Computed values

## tetragonal magnesium zinc telluride (MgZn3Te4) (I-42m), -0.8% uniaxial strain parallel to [110]
DFT (PBEsol) results
calculated minimum direct band gap: 1.390 eV
experimental value: unstrained MgZn3Te4 (alloy, F-43m): band gap = 2.4 eV (UV-vis-NIR transmittance)

## tetragonal InKClBr (P4mm), biaxially strained by +2% in the (100) plane, cell otherwise fixed
DFT (PBE) results
calculated minimum direct band gap: 2.925 eV

## MoSSe, sheet, +3.6% uniaxial strain along a shortest lattice vector, other dimensions held
HSE06 hybrid DFT results
remark: doubtful
EA: 3.97 eV

## rhombohedral Ni-Pt compound NiPt (R-3m), ferromagnetic order
DFT (PBE) results
remark: doubtful: it includes the strain energy of another functional's geometry
formation enthalpy: 0.02 eV/atom
experimental value: NiPt (P4/mmm): formation enthalpy = -19 kJ/mol, or -0.096 eV/atom (298 K, calorimetry)

## cubic FeAl (iron monoaluminide) (Pm-3m), (001) biaxial strain, ε = +2%
MEAM (force field) results
mean atomic volume: 12.6 A^3/atom
experimental value: unstrained FeAl (Pm-3m): volume = 12.32 Å³/atom (diffraction)

## rhombohedral Mo2S3Se (R3m)
PBE+D3(BJ) results
formation enthalpy: -0.92 eV/atom

## monoclinic VCaAsO6 (Cm)
r2SCAN meta-GGA results
mean bond length between the Ca site and its 6 nearest neighbours: 2.358 Å

## hexagonal strontium tantalum telluride (SrTaTe3) (P6_3/mmc)
DFT (PBE) results
DOS within ~0.2 eV of EF: 0.434 states/eV per atom

## B2 ruthenium monoaluminide (Pm-3m)
r2SCAN meta-GGA results
DOS within ~0.2 eV of EF: 0.756 states/eV per atom
mean Fermi speed: 5.795 10⁵ m/s

## tetragonal Sc2LaS4Br (P4/mmm)
r2SCAN meta-GGA results
C13: 34.39 GPa
C33: 78.20 GPa
C44: 7.68 GPa
Poisson's ratio (Hill): 0.366
polycrystalline longitudinal sound velocity: 5.082 km s⁻¹
polycrystalline shear wave velocity: 2.339 km s⁻¹

## monoclinic Ni7PdGe4Si4 (Pm), +1.6% uniaxial strain parallel to [001]
PET-MAD-S 1.6 (machine-learned potential) results
E(ε) − E(0): 1.275 meV/atom
uniaxial normal stress (compression negative): 1.918 GPa

## CsCl-type RhY, at 4 GPa
DFT (PBE) results
mean atomic volume: 19.6 A^3/atom
experimental value: RhY (Pm-3m) at ambient pressure: volume = 19.77 Å³/atom (diffraction)